strontium lead fluoride (SrPb2F6) (space group Immm) was studied in HSE06, of the electrons alone, at long wavelengths, where its linear birefringence equals 0.012 and its optical refractive index equals 1.644.
Within r²SCAN, of the electrons alone, at long wavelengths, sodium barium phosphide (NaBaP) (space group P-62m) is found to have a linear birefringence of 0.022 and an optical refractive index of 2.704.
Within r²SCAN, of the electrons alone, at long wavelengths, cadmium thiogallate (CdGa2S4) is found to have a linear birefringence of 0.007 and an optical refractive index of 2.330. Experimentally, it has a refractive index of 2.3 (in the basal plane).
Within r²SCAN, of the electrons alone, at long wavelengths, K2NiTe2 (space group Immm) is found to have a linear birefringence of 1.212 and an optical refractive index of 2.600.
spinel Y2CdSe4 (space group Fd-3m) was studied in r²SCAN, of the electrons alone, at long wavelengths, where its linear birefringence equals 0.000 and its optical refractive index equals 2.529.
Be2Os(CN)6 (space group Immm) was studied in r²SCAN, of the electrons alone, at long wavelengths, where its linear birefringence equals 0.110 and its optical refractive index equals 1.651.
BaMgH2F2 (space group Cmc2_1) was studied in r²SCAN, of the electrons alone, at long wavelengths, where its linear birefringence equals 0.085 and its optical refractive index equals 1.740.
cesium strontium chloride (Cs2SrCl4) (space group I4/mmm) was studied in r²SCAN, of the electrons alone, where its linear birefringence equals 0.002 and its optical refractive index equals 1.684.